Calculations on Ca3NAs in Pnma with PBEsol yield a V/N of 21 Å3/atom. Experiment gives it a volume of 21.45 Å³/atom (diffraction).

Calculations on CuAg7Cd4 in P-3m1 with PBE+D4 yield a V/N of 19 Å3/atom.

Calculations on ZnGaPS in R3m with PBE yield a V/N of 21 Å3/atom.

Calculations on trigonal Y3Lu2AlO9 in P31m, trigonal with MACE-MPA-0 (machine-learned potential) yield a V/N of 13 Å3/atom.

Calculations on monoclinic Pt12PdAu2 in C2/m, monoclinic with PBE yield a V/N of 16 Å3/atom.

With GFN1-xTB (tight binding), we obtain for orthorhombic InGa3As4 in Amm2, orthorhombic a V/N of 24 Å3/atom.

With EAM (force field), we obtain for tetragonal FeCo2Pd in P4mm, tetragonal a V/N of 12 Å3/atom.

With PBEsol, we obtain for Heusler Co2MnGa in Fm-3m a V/N of 11 Å3/atom.

With r2SCAN, we obtain for rhombohedral Sc2Al3Ga in R-3m, rhombohedral a V/N of 18 Å3/atom.

Calculations on trigonal CdZnS2 in P3m1, trigonal with PBEsol yield a V/N of 22 Å3/atom.

With PBEsol, we obtain for monoclinic InGaSb2 in C2, monoclinic a V/N of 32 Å3/atom.

Calculations on CdSnI3Br in Cm with rev-vdW-DF2 yield a V/N of 37 Å3/atom.

Calculations on hexagonal TiNbInC in P-6m2, hexagonal with PBE yield a V/N of 15 Å3/atom.

Calculations on tetragonal SrBaH4 in P4/mmm, tetragonal with PBEsol yield a V/N of 18 Å3/atom.

Calculations on monoclinic BaAg2HfO4 in C2/m, monoclinic with MACE-MPA-0 (machine-learned potential) yield a V/N of 19 Å3/atom.

With PET-OMAD-S (machine-learned potential), we obtain for cubic palladium diselenide in Pa-3, cubic a V/N of 19 Å3/atom. As measured, PdSe2 (Pbca) has a volume of 21.20 Å³/atom (diffraction).